DFT results

TaSn3Se8 (space group P2/m) was studied in DFT-LDA, where its density of states within about 0.4 eV of the Fermi energy equals 0.266 states/eV per atom.

Within HSE12, InGa3Al2As2Sb4 (space group P1, triclinic) (+2% uniaxial strain along [010], other dimensions held) is found to have a computed minimum direct band gap of 1.047 eV.

Within HSE06 hybrid DFT, NbCo4Pt (space group F-43m) is found to have a magnetic moment of 1.2 μB/atom.

Pd2CoNiSb8 (space group P-1, triclinic) (+1.5% biaxial strain in the (001) plane) was studied in HSE06 hybrid DFT, where its density of states within about 0.4 eV of the Fermi energy equals 0.344 states/eV per atom, its strain energy per atom equals 5.852 meV atom⁻¹ and its average in-plane stress (tensile positive) equals 2.555 GPa.

CdHgZn2Te2Se2 (space group P1) was studied in HSE06 hybrid DFT, where its computed minimum direct band gap equals 1.240 eV and its directionally averaged hole effective mass (harmonic mean) equals 0.207 m_0.

Within MACE-MPA-0+D3(BJ) (machine-learned potential), ordered CsRbTe0.5Se0.5 (space group Aem2, orthorhombic) is found to have a bulk elastic modulus of 16 GPa.

Mg4Pd3Cu (space group Pmmm) was studied in r2SCAN meta-GGA, where its density of states within about 0.4 eV of the Fermi energy equals 0.338 states/eV per atom and its total energy with respect to the I4/mmm-ordered phase equals -0.812 meV atom⁻¹.

Within DFT (PBEsol), CaCoNiSn2 (space group I-4m2, tetragonal) (remark: without LO-TO splitting) is found to have a highest-frequency Γ mode without LO–TO splitting of 244 cm^-1.

Within DFT (PBEsol), cubic antiperovskite Ca3GeO (+3% biaxial strain in the (001) plane, other dimensions held) is found to have a power reflection coefficient at 589 nm of 38.79 %, a RI at 589 nm of 3.315, an extinction coefficient k at 589 nm of 1.744, a RI at 193 nm of 0.839 and an extinction coefficient k at 193 nm of 1.570.

Within PET-OMat-S (machine-learned potential), Lu3NiGa2Zn3 (space group P-62m, hexagonal) is found to have a formation energy of -0.5 eV atom⁻¹.

Within BLYP, PtF4 (space group I41md, tetragonal) (+0.75% uniaxial strain along [110]) is found to have a volume of 14 Å^3/atom. As measured, unstrained PtF4 (Fdd2) has a volume of 12.71 Å³/atom (293 K, diffraction).

LaScO (space group P4/nmm) (on the lattice of LaAlO) was studied in MACE-MPA-0 (machine-learned potential), where its bulk elastic modulus equals 43 GPa.

CuPt-ordered InAs0.5Sb0.5 (at 4 GPa) was studied in DFT-LDA, where its computed band gap equals 0.0 eV. Measurements on InAs0.5Sb0.5 (alloy, zinc blende, F-43m) find a band gap of 0.11 eV (film, 5 K, magneto-infrared transmission).

ordered NaBr0.5I0.5 (space group Imma, orthorhombic) was studied in HSE06 hybrid DFT, where its computed band gap equals 4.5 eV.

Within r2SCAN meta-GGA, V3B4 (space group Immm, orthorhombic) (+1.5% uniaxial strain along [001]) is found to have a unit-cell edge length a of 2.966 Å, a b-axis length of 3.018 Å, a cell parameter along the c axis of 13.36 Å, a density of 5.446 g/cm3, an average nearest-neighbor distance of 1.964 Å and a min. B–1NN distance of 1.747 Å. When V3B4 (Immm) is measured, a = 2.982, b = 3.06, c = 13.225 Å (295 K, diffraction, on the paper's own axes). When unstrained V3B4 (D7b, Mn3B4 type, Immm) is measured, the density is 5.44 g/cm³ (X-ray density).

Cr2NiAu (space group P4/mmm) (+1.2% uniaxial strain along [110]) was studied in PET-OMat-S (machine-learned potential), where its volume equals 13 Å^3/atom.

Within HSE06 hybrid DFT, MoPd4Ag (space group Pmmm, orthorhombic) is found to have a computed band gap of 0.0 eV.

Nb2MoRu4Ag (space group P4/mmm, tetragonal) (-3% biaxial strain in the (001) plane) was studied in MACE-MPA-0 (machine-learned potential) (remark: doubtful: it relaxed to a cell whose proportions differ from the given one's by over 8%), where its volume equals 15 Å^3/atom.

Within DFT (PBEsol), CaPdSe2O6 (space group C2/c, monoclinic) is found to have a volume of 14 Å^3/atom.

Within r2SCAN meta-GGA, Fe14AlSn (space group Cmmm, orthorhombic) (+2% biaxial strain in the (010) plane, other dimensions held) is found to have a density of states within about 0.4 eV of the Fermi energy of 0.666 states/eV per atom, a degree of spin polarisation around EF of -53.07 %, a largest local magnetic moment (spin contribution) of 2.950 μB, a strain energy per atom of 11.09 meV atom⁻¹ and an average in-plane stress (tensile positive) of 6.780 GPa.

Within HSE06 hybrid DFT, LaZr2Sn (space group Cmcm) is found to have a density of states within about 0.2 eV of the Fermi energy of 0.685 states/eV per atom.

Within r2SCAN meta-GGA, CoPd2 (space group C2/m, monoclinic) (no spin) is found to have a unit-cell edge length a of 10.08 Å, a b-axis length of 2.718 Å, a cell parameter along the c axis of 6.201 Å, a density of 11.19 g/cm3 and an average nearest-neighbor distance of 2.472 Å.

BaScGeF (space group P4/nmm, tetragonal) (on the lattice of BaScSiF) was studied in DFT (PBEsol), where its bulk elastic modulus equals 45 GPa.

Within PBEsol+SOC, UPt (space group Cmcm, orthorhombic) (+3.6% biaxial strain in the (001) plane, other dimensions held) (remark: doubtful) is found to have a density of states within about 0.2 eV of the Fermi energy of 2.498 states/eV per atom and a largest magnitude of the atomic orbital moment μL of 0.866 μB.

RuRh2In3 (space group I4/mmm, tetragonal) was studied in WC+SOC, where its density of states within about 0.4 eV of the Fermi energy equals 0.352 states/eV per atom.

YCo2Ge2 (space group I4/mmm, tetragonal) was studied in HSE06 hybrid DFT, where its density of states within about 0.4 eV of the Fermi energy equals 0.256 states/eV per atom.

LiZnFeO3 (space group C2, monoclinic) was studied in DFT-LDA (remark: doubtful: it includes the strain energy of another functional's geometry), where its formation energy equals -1.8 eV atom⁻¹.

W2AgTe4 (space group P3m1, trigonal) was studied in r2SCAN+rVV10, where its density equals 9.446 g/cm3, its average nearest-neighbor distance equals 2.734 Å, its unit-cell edge length a equals 3.527 Å, its cell parameter along the c axis equals 16.09 Å and its ⟨d⟩ from the W site to its 6 NNs equals 2.725 Å.

AlB2-type PuB2 (space group P6/mmm) was studied in PBEsol+SOC (remark: not the ground state), where its density of states within about 0.2 eV of the Fermi energy equals 1.322 states/eV per atom, its largest local magnetic moment (spin contribution) equals 3.147 μB and its largest magnitude of the atomic orbital moment μL equals 1.732 μB.

LuIrAl (space group P-62m) (-1.2% biaxial strain in the (0001) plane) was studied in r2SCAN meta-GGA, where its volume equals 18 Å^3/atom.

Ge2Si (space group P63/mmc, hexagonal) was studied in revTPSS, where its computed band gap equals 0.0 eV.

Cd5Hg2Te7 (space group R3m, rhombohedral) was studied in TM, where its computed minimum direct band gap equals 0.298 eV.